First-principles data

Measurements on BP (F-43m) find a volume of 11.77 Å³/atom (diffraction). With DFT-PBE, we obtain for zinc-blende boron monophosphide an atomic volume of 11.8 Å³/atom.
When NaCsS (P4/nmm) at ambient pressure is measured, the volume is 30.43 Å³/atom (diffraction). Calculations on NaCsS in P4/nmm, #129 (under 1.5 GPa pressure) with PET-MAD-S 1.6 (machine-learned potential) yield an atomic volume of 28.2 Å³/atom.
In the lab, RbBr (Fm-3m) shows a Poisson's ratio of 0.301 (rock salt, single crystal, 300 K, Hill average of measured single-crystal constants, ultrasonic pulse), a longitudinal speed of sound of 2.58 km/s (B1, polycrystal), a transverse speed of sound of 1.382 km/s (NaCl structure, polycrystal, derived from elastic constants and density, VRH average) and a Debye temperature of 134 K (NaCl type, calorimetric). With DFT-PBE, we obtain for B1 rubidium bromide a ν_H of 0.274, a longitudinal acoustic velocity (polycrystalline average) of 2.532 km s⁻¹, a transverse acoustic velocity v_T in polycrystalline form of 1.412 km s⁻¹ and a θ_D^el of 133.4 K.
Calculations on CaCu5 in P6/mmm (on the lattice of CaPd5) with DFT-PBEsol yield a ρλ along the c-axis of 7.214 10⁻¹⁶ Ω m².
With GW (G0W0 from PBE), we obtain for antifluorite dipotassium telluride a computed band gap of 3.74 eV.
In the lab, Ta (Im-3m) at ambient pressure shows a Young's modulus of 186 GPa (bulk), a C12 of 161 GPa (single crystal, 300 K), a C44 of 82 GPa (single crystal, 300 K) and a Poisson's ratio of 0.35 (annealed). In the lab, Ta (bcc, Im-3m) at ambient pressure shows a shear modulus of 69.2 GPa (polycrystal, 298 K). In the lab, Ta (cubic, Im-3m) at ambient pressure shows a C11 of 260.23 GPa (single crystal, 298 K). With PET-OMAD-S (machine-learned potential), we obtain for bcc tantalum metal (under 8 GPa pressure) a Voigt–Reuss–Hill shear modulus of 29.96 GPa, a Young's modulus E in the Hill approximation of 85.72 GPa, a c11 of 238.0 GPa, a c12 of 189.0 GPa, a c44 of 34.30 GPa and a ν_H of 0.430.
Experiment gives CsCl (CsCl structure, Pm-3m) a Young's modulus of 25.17 GPa (polycrystal, 298 K, Voigt-Reuss-Hill average of single-crystal constants, from single-crystal elastic constants). Experiment gives CsCl (cubic, Pm-3m) a shear modulus of 10 GPa (293 K, polycrystal average from single-crystal data). With DFT (LDA), we obtain for B1 caesium chloride a Voigt–Reuss–Hill shear modulus of 7.49 GPa, a Young's modulus E in the Hill approximation of 19.93 GPa, a c11 of 47.11 GPa, a c12 of 5.83 GPa, a c44 of 3.19 GPa and a Γ-point frequency of the computational cell's topmost phonon branch of 120.3 cm⁻¹.
Calculations on C49-titanium disilicide with DFT (LDA) yield a density of states within about 0.2 eV of the Fermi energy of 0.258 states/eV per atom and a ΔE (vs. Fddd phase) of -11.06 meV/atom.
Measurements on ZnTe (F-43m) find a band gap of 2.26 eV. Calculations on zinc-blende ZnTe with HSE06@PBE yield a computed min. direct gap of 2.213 eV.
Calculations on MgO in Fm-3m (+4.5% shear strain between [001] and [110]) with PBE+D3(BJ) yield a m_h* (harmonic average over directions) of 0.873 m_0, a strain energy per atom of 8.571 meV/atom and a shear stress σ_s of 6.529 GPa.
With DFT-PBEsol, we obtain for CaBa2N2 in I4/mmm, #139 an enthalpy of formation of -0.37 eV per atom.
With DFT (r2SCAN), we obtain for WTiN2 in P-6m2, #187 (remark: without LO-TO splitting) a highest Γ-point phonon frequency of 634 cm⁻¹.
Calculations on VHfN2 in R3m, #160 with PET-OMat-S (machine-learned potential) (remark: without LO-TO splitting) yield a highest Γ-point phonon frequency of 526 cm⁻¹.
Calculations on InAl2Sb2As in I-4m2 with rSCAN (remark: doubtful: it includes the strain energy of another functional's geometry) yield an enthalpy of formation of -0.34 eV per atom.
Experiment gives unstrained Na2Se (Fm-3m) a volume of 26.31 Å³/atom (diffraction). Calculations on antifluorite Na2Se in Fm-3m (+3% biaxial strain in the (001) plane) with DFT-PBE yield an atomic volume of 27.8 Å³/atom.
In the lab, CuAu (P4/mmm) shows a formation enthalpy of -18 kJ/mol (at 320 K, by liquid tin solution calorimetry). Calculations on CuAu I with DFT-PBE yield an enthalpy of formation of -0.05 eV per atom.